First-principles data

Q: What does LDA give for monoclinic WReSnSe6 (space group Cm) (-1% biaxial strain parallel to (001))?
A: The average DOS within approximately ±0.2 eV of the Fermi level is 0.341 states/eV per atom.

Task: estimate the SevenNet-0 (machine-learned potential) result for cubic AlSb (aluminum antimonide) (space group F-43m).
Answer: cell volume per atom 30.2 Å³ per atom
As measured, AlSb (F-43m) has a volume of 28.86 Å³/atom (diffraction).

Q: What does PET-OMAD-S+D3(BJ) (machine-learned potential) give for monoclinic Cd2Hg2STe3 (space group Pm)?
A: The K0 is 49 GPa.

Task: estimate the rigid-ion Morse (force field) result for Sr2TiSnO6 (space group I4/m) (+2.4% biaxial strain in the (001) plane) (remark: doubtful).
Answer: cell volume per atom 13.1 Å³ per atom

Q: What does r2SCAN give for orthorhombic CsRbMnF4 (space group Pna21)?
A: The net magnetization is 0.00 μB/atom.

Task: estimate the PBE result for rhombohedral Ge5SeTe4 (space group R3m) (remark: doubtful: it includes the strain energy of another functional's geometry).
Answer: E_f 0.02 eV/atom

Q: What does PBE give for cubic hafnium dihydride?
A: The cell volume per atom is 8.8 Å³ per atom.
Experiment gives HfH2 (I4/mmm) a volume of 8.79 Å³/atom (diffraction).

Q: What does PET-OMat-S (machine-learned potential) give for orthorhombic Nb2CN (space group Imma)?
A: The energy per atom referenced to the R-3m atomic arrangement is 16.58 meV/atom.

Task: estimate the PBE+U result for SrAl2ZrO6 (space group Imm2) (remark: doubtful).
Answer: directionally averaged hole effective mass (harmonic mean) 1.287 m_0

Q: What does PBE give for rhombohedral Sc2FeAl3 (space group R-3m) (at the lattice parameters of Lu2FeAl3)?
A: The mean nearest-neighbour (NN) spacing is 2.801 angstrom and the average distance from the Sc site to its 16 nearest neighbors is 3.191 angstrom.

Task: estimate the GFN1-xTB (tight binding) result for monoclinic Ga7P6As (space group Cm).
Answer: θD from elastic constants 358.5 K

Q: What does PBE give for tetragonal Dy9Co2As4 (space group P4/mbm)?
A: The cell volume per atom is 23.3 Å³ per atom.

Task: estimate the PBE result for trigonal MnFeAsCl (space group P3m1) (under an applied pressure of 4 GPa).
Answer: net magnetization 1.25 μB/atom

Task: estimate the r2SCAN+D3(BJ) result for orthorhombic Cu2Sb3Sn (space group Amm2) (under an applied pressure of 1.5 GPa).
Answer: average DOS within approximately ±0.2 eV of the Fermi level 0.376 states/eV per atom

Task: estimate the LDA result for trigonal GaAl2As3 (space group P3m1) (uniaxial strain ε = -0.8% along [1-100]).
Answer: cell volume per atom 22.3 Å³ per atom

Q: What does r2SCAN give for orthorhombic TaCr2CN2 (space group Amm2)?
A: The average DOS within approximately ±0.2 eV of the Fermi level is 0.227 states/eV per atom, the spin polarisation near the Fermi level is 46.95 % and the largest single-site spin moment (m_max) is 0.641 μ_B.

Task: estimate the PBE result for tetragonal SrCa2F6 (space group I4/mmm) (+2% biaxial strain parallel to (001)).
Answer: cell volume per atom 15.3 Å³ per atom

Task: estimate the PBEsol result for monoclinic Pt7NiGe3Si5 (space group Pm).
Answer: E_f -0.63 eV/atom

Q: What does MACE-MPA-0+D3(BJ) (machine-learned potential) give for trigonal InGaSSe (space group P3m1) (-2.4% biaxial strain parallel to (0001))?
A: The strain energy per atom is 9.796 meV/atom and the mean in-plane stress (negative in compression) is -2.629 GPa.

Task: estimate the PBE result for orthorhombic HfTiO4 (hafnium titanate) (space group Pmn21) (under an applied pressure of 5 GPa).
Answer: directionally averaged hole effective mass (harmonic mean) 2.025 m_0

Q: What does r2SCAN give for Al2GeGa5 (space group P3m1)?
A: The cell volume per atom is 21.9 Å³ per atom.

Q: What does HSE06@PBE give for rhombohedral Mg2SnGeO6 (space group R3)?
A: The calculated E_gap is 4.61 eV.

Q: What does PBE give for rhombohedral CdZnSeTe (space group R3m)?
A: The E_f is -0.56 eV/atom.

Q: What does r2SCAN+D3(BJ)-ATM give for orthorhombic AgAlTe2 (silver aluminum telluride) (space group Amm2) (under an applied pressure of 2 GPa)?
A: The calculated E_gap is 0.00 eV.
When AgAlTe2 (chalcopyrite, I-42d) at ambient pressure is measured, the band gap is 2.27 eV (direct).